Simulation summary

With r²SCAN, we obtain for Rb₂Nb₇O₁₈ (P-3m1, #164) a magnetic moment of 0.00 Bohr magnetons per atom. Calculations on Yb₂GeS₄ (Pnma, #62) with r²SCAN+rVV10 yield an E_f of -1.60 eV per atom. Calculations on TmHfN₂ (R-3m, #166) with PBEsol yield a ρ_calc of 12.74 g/cm^3, a ΔE vs. competing phases of -15 meV/atom and a density of states at the Fermi energy of 0.21 per eV per atom. With r²SCAN, we obtain for a (3-2-12) slab of Ti₆N₇ (R-3, #148) a specific surface energy of 1.35 J m⁻². With r²SCAN, of the electrons alone, at long wavelengths, we obtain for lutetium pyrosilicate (Lu₂Si₂O₇) (Fd-3m, #227) a birefringence of 0.000 and a refr. index of 1.954. In experiments on Lu2Si2O7 (C2/m), the refractive index is 1.74 (Ce-doped). With r²SCAN, we obtain for Ag₃Hg (Amm2, #38) a ρ_calc of 11.89 g/cm^3, a ΔE vs. competing phases of 17 meV/atom, a cohesive energy E_c of 2.25 eV per atom and a density of states at the Fermi energy of 0.27 per eV per atom. When Ag3Hg (luanheite) is measured, the density is 12.57 g/cm³ (from X-ray cell). With r²SCAN, we obtain for La₂Zr₄Al₃C₃ (C2/m, #12) a G-modulus of 74 GPa and a Young's modulus (Y) of 179 GPa. Calculations on ZnSc₅Nb₆O₂₄ (P1, #1) with r²SCAN (remark: the magnetic order is undecided) yield a highest magnetic moment on any atom of 0.69 μB, a saturation magnetization of 0.03 T and an energy gain of the FM state over the most stable alternative spin configuration of 0.0 meV per magnetic atom. Calculations on CoRu3 (P63/mmc) with r²SCAN yield a highest magnetic moment on any atom of 1.34 μB, a saturation magnetization of 0.00 T, an abs(P(E_F)) of 0.00 % and an energy gain of the FM state over the most stable alternative spin configuration of -36 meV per magnetic atom. Calculations on CsTlLa₂Th₂Ti₂O₁₂ (P4mm, #99) with r²SCAN yield a ρ_calc of 7.17 g/cm^3, a ΔE vs. competing phases of 48 meV/atom and a cohesive energy E_c of 6.69 eV per atom. With G0W0 from r²SCAN, we obtain for Hf₃Sn₅O₁₆ (C2, #5) a computed minimum direct gap minus fundamental gap from G0W0, excluding exciton binding of 0.06 eV. Calculations on interstitial He in ScHf4Ti2N8 (C2/m) with r²SCAN (remark: in a cell of 15 atoms) yield a binding energy of a single interstitial He atom of -0.74 eV and a relaxation volume of one He interstitial of 1.5 Å³. With a search for hops corrected in HSE06 (with a learned potential, which alone relaxed some or all structures), we obtain for Ba₂CuO₃ (Immm, #71) (remark: here with no correction for the supercell's size) a V_O diffusion barrier E_mig for transport in all three directions at the HSE06 level of 1.93 eV. With r²SCAN+rVV10, against HSE06's band edges, we obtain for P on S's site in Zn3BeS4 (P-43m) a defect acceptor level above the valence band edge of 1.24 eV, a trap depth of the deepest defect level, relative to the nearest band edge of 1.24 eV, an E_peak of the acceptor emission of 2.47 eV and a classical capture barrier of 4.21 eV. Calculations on Ag3SbTe4 (C2/m) with r²SCAN+rVV10 yield a ρ_calc of 7.58 g/cm^3, a ΔE vs. competing phases of 22 meV/atom, a cohesive energy E_c of 2.86 eV per atom and a density of states at the Fermi energy of 0.40 per eV per atom. Calculations on YCuH₄ (P4/nbm, #125) with HSE06 yield a computed bandgap energy of 1.38 eV. Calculations on ErY₂CuO₆ (P-1, #2) with HSE06 (remark: 4f levels left out) yield a computed bandgap energy of 2.22 eV. Calculations on Pt2CuHg2 (Cmmm) with LDA yield an atomic volume of 16.1 Å³/atom. With r²SCAN, we obtain for Lu7SnW11SbO48 (P1) a G-modulus of 21 GPa and a Young's modulus (Y) of 51 GPa. With revTPSS, we obtain for NaSrPd₄Si₄ (P4/mmm, #123) a ρ_calc of 6.17 g/cm^3 and a density of states at the Fermi energy of 0.44 per eV per atom. With HSE06, we obtain for MgZn3O4 (P-4m2) a computed direct band gap of 2.93 eV, a ρ_calc of 4.96 g/cm^3 and a ΔE vs. competing phases of 36 meV/atom. In the lab, MgZn3O4 (alloy, P63mc) shows a band gap of 3.83 eV (film, optical absorption). Calculations on orthorhombic cobalt diselenide (Pnnm, #58) with r²SCAN yield a highest magnetic moment on any atom of 1.12 μB, a saturation magnetization of 0.22 T, an abs(P(E_F)) of 100 % and an energy gain of the FM state over the most stable alternative spin configuration of 68 meV per magnetic atom. With r²SCAN+rVV10, we obtain for KCaSb (F-43m) a computed direct band gap of 1.89 eV. With r²SCAN+rVV10, we obtain for lithium borocarbide (LiBC) (P6₃/mmc, #194) a ρ_calc of 2.18 g/cm^3, a ΔE vs. competing phases of -88 meV/atom and a cohesive energy E_c of 5.65 eV per atom. With r²SCAN, we obtain for γ-calcium orthogermanate a G-modulus of 48 GPa and a Young's modulus (Y) of 123 GPa. With r²SCAN, we obtain for a (10-10) slab of Ca₃SbN (P6₃/mmc, #194) an ionization potential of 3.65 eV. With r²SCAN+rVV10, we obtain for Ta₃InC₂ (P6₃/mmc, #194) an atomic volume of 13.9 Å³/atom. With r²SCAN, we obtain for Ba2Gd5Sb5Te2 (I4/mmm) a magnetic moment of 0.00 Bohr magnetons per atom. Calculations on the (010) surface of Pt3CuAl (Cmcm) with r²SCAN yield a work function φ of 5.46 eV. With r²SCAN+rVV10, we obtain for the (010) surface of LaPr2AlN4 (Ima2) (remark: 4f levels left out) an ionization potential of 3.66 eV. With r²SCAN+rVV10, we obtain for a (40-41) slab of HgBe₃I₆ (R-3, #148) (remark: perhaps lowered by a distortion) a specific surface energy of 0.20 J m⁻². Calculations on Mn2WO6 (P42/mnm) with r²SCAN+U yield a bulk modulus of 183 GPa.